First-principles data

InAsS [P2<sub>1</sub>/m, #11], point defect Te<sub>As</sub>, 1 of 8 replaced by PBEsol -> cell parameter a 3.921 angstrom, lattice parameter b 3.845 angstrom, c lattice constant 8.593 angstrom, mean dopant-site bond length (CN = 3) 2.768 angstrom, volume change per atom 1.769 %
AlSb [F-43m, #216], point defect Hg<sub>Al</sub>, 1 of 27 replaced by mBEEF (remark: doubtful: it includes the strain energy of another functional's geometry) -> substitution energy 1.20 eV
BaPtSn<sub>3</sub> [I4mm, #107] by r²SCAN -> average DOS within approximately ±0.4 eV of the Fermi level 0.327 states/eV per atom
RbCaF<sub>3</sub>(101) surface [P4/mbm, #127], 14.5 Å thin film by PBEsol -> conduction band minimum below the vacuum level 1.90 eV
L12 Ni<sub>3</sub>Al, point defect Au<sub>Al</sub>, 1 of 8 replaced by PBEsol -> substitution energy 2.59 eV
RbNdS<sub>2</sub>(11-20) surface [R-3m, #166], 4.1 Å thin film by PBEsol+SOC -> surface energy per unit area 0.54 J/m^2
Cu<sub>2</sub>HgSiSe<sub>2</sub>Te<sub>2</sub> [Aem2, #39] by PBEsol -> strong optical absorption onset E<sub>onset</sub> at 10 μm⁻¹ 1.197 eV, spectral reflectance at 589 nm 35.14 %, refractive index n (λ = 589 nm) 3.123, optical extinction coefficient at a wavelength of 589 nm 1.503, refractive index n (λ = 193 nm) 1.691, optical extinction coefficient at a wavelength of 193 nm 2.179
ZrTeS<sub>4</sub> [P2/m, #10], free-standing 2D crystal, 2L by LDA (remark: doubtful) -> m<sub>e</sub>* 0.39 m₀
HfMoSi<sub>4</sub>(110) surface [P4/mmm, #123], 9.1 Å thin film by r²SCAN -> average nearest-neighbor distance 2.584 angstrom, vertical distance between the film's topmost and bottommost nuclei 6.991 angstrom, separation of the closest pair of atoms 2.501 angstrom
Mg4CuO5 [I4/m] by PBEsol (remark: doubtful) -> mean atomic volume 9.3 Å3/atom
L21 TaCo<sub>2</sub>Al(110) surface, 8.3 Å thin film by HSE06 -> net magnetization 0.50 μ_B/atom
TaCrN [P31m], (10-10) surface, 4.4 Å film by r²SCAN (remark: doubtful) -> largest atomic spin magnetic moment 2.535 Bohr magnetons
Ti<sub>3</sub>CrN<sub>4</sub> [Pmmm, #47], point defect Mn<sub>Ti</sub> (site 2 of 2), 1 of 12 replaced by r²SCAN -> average DOS within approximately ±0.4 eV of the Fermi level 0.361 states/eV per atom, spin polarisation near the Fermi level -7.50 %, total magnetization of the cell 13.11 Bohr magnetons, largest atomic spin magnetic moment 3.816 Bohr magnetons
Mg<sub>6</sub>NiO<sub>8</sub> [Fm-3m, #225] by AK13 -> ⟨ε<sub>∞</sub>⟩ 3.360, orientationally averaged refractive index in the long-wavelength limit 1.833, optical birefringence (extraordinary minus ordinary) 0.000
ScVO4 [P2/c], (010) surface, 5.2 Å film by HISS -> computed minimum direct energy gap 5.145 eV; vs experiment: bulk ScVO4 (I41/amd): optical gap = 3.49 eV (77 K, lowest band of the luminescence excitation spectrum)
Cd2ZrO4 [P4322] by r²SCAN -> strong optical absorption onset E<sub>onset</sub> at 10 μm⁻¹ 3.749 eV, spectral reflectance at 589 nm 13.53 %, refractive index n (λ = 589 nm) 2.164, optical extinction coefficient at a wavelength of 589 nm 0.000, refractive index n (λ = 193 nm) 1.946, optical extinction coefficient at a wavelength of 193 nm 1.104